DFT results

compound, symmetry, system, method, result, expt.
full-Heusler Co2FeAl, -, -, DFT-PBEsol, "near-Fermi-level density of states (DOS, window half-width ≈ 0.4 eV) 0.452 states/eV per atom; spin polarization near EF -4.19 %; largest local spin magnetic moment μ_spin 2.735 Bohr magnetons", "CoFe0.5Al0.5 (Pm-3m): ordered moment 2.68 μB (film, 10 nm, for Fe, 300 K, XMCD sum rules)"
NbO, Pm-3m, "point defect Gd(Nb), on 1 of 12 sublattice sites", HSE12s, "near-Fermi-level density of states (DOS, window half-width ≈ 0.4 eV) 0.201 states/eV per atom; spin polarization near EF 1.85 %; total magnetization of the cell 7.123 Bohr magnetons; largest local spin magnetic moment μ_spin 6.979 Bohr magnetons", -